Calculated properties

compound  symmetry  system  functional  remark  result  experimental value
Ni5PtCoMn  Pmmm, no. 47  biaxially strained by -0.5% in the (001) plane  PBE  -  lattice constant a 3.633 Å; lattice constant b 5.061 Å; lattice constant c 5.126 Å; density 10.62 g/cm³; mean distance to the nearest neighbour 2.521 Å; shortest distance from Ni to its first shell of neighbours 2.512 Å  -
berthierite (FeSb2S4)  -  biaxially strained by -2.4% in the (001) plane  r2SCAN  -  energy relative to the unstrained cell 9.475 meV/atom; mean in-plane stress, positive in tension -3.182 GPa  -
NbZr2Hf2N5  I4/mmm, no. 139  biaxially strained by +2% in the (110) plane  PBE  -  volume 12.1 Å³/atom  -
VTaO4  I-4m2  spins alternating (101) planes  PBEsol  doubtful  density of states within about 0.4 eV of the Fermi level 0.488 states/eV per atom  -
rock-salt RbBr  -  -  PBE+D3  -  mean electron mass 0.38 m_e  -
Ni3Fe2Mn  P4/mmm, no. 123  (001)-plane biaxial strain: +1.6%, cell clamped out of plane  MEAM (force field)  -  energy relative to the unstrained cell 6.972 meV/atom; mean in-plane stress, positive in tension 5.794 GPa  -
SnAu2Ag  Pmm2, no. 25  under uniaxial strain of +3.6% in the [010] direction  r2SCAN  -  density of states within about 0.2 eV of the Fermi level 0.272 states/eV per atom  -
ordered Ge2.5Si0.5N4  I-4, no. 82  -  WC  doubtful  hole mass (harmonic mean over directions) 1.420 m_e  -
Mo2SSe2Te  P3m1, no. 156  P3m1 site ordering, fraction of unlike pairs = 27%  LDA  doubtful: it includes the strain energy of another functional's geometry  energy of formation -0.65 eV/atom  -
Ag2In  Pmm2  +2.4% biaxial strain in the (100) plane  LDA  -  density of states within about 0.4 eV of the Fermi level 0.304 states/eV per atom  -
GaAl2YO6  R3, no. 146  -  r2SCAN  -  volume 10.0 Å³/atom  -
ordered Sr0.5Ca0.5O  Pnma, no. 62  -  PET-OMat-S (machine-learned potential)  without LO-TO splitting  top optical phonon 549 cm-1  -
AlGa2As3  Cm, no. 8  -  PBE0@PBE  -  calculated band gap 1.98 eV  -
TiZrSe4  P-3m1  -  revPBE  -  density of states within about 0.4 eV of the Fermi level 0.257 states/eV per atom  -
ordered HgS0.5Te0.5  R3m, no. 160  -  Stillinger-Weber (force field)  -  volume 29.0 Å³/atom  -
cubic SrTiO3  Pm-3m  +1.6% biaxial strain in the (001) plane  LDA  -  calculated smallest direct gap 2.064 eV  unstrained SrTiO3 (cubic perovskite, Pm-3m): smallest direct gap 3.77 eV (single crystal, 300 K, spectroscopic ellipsometry)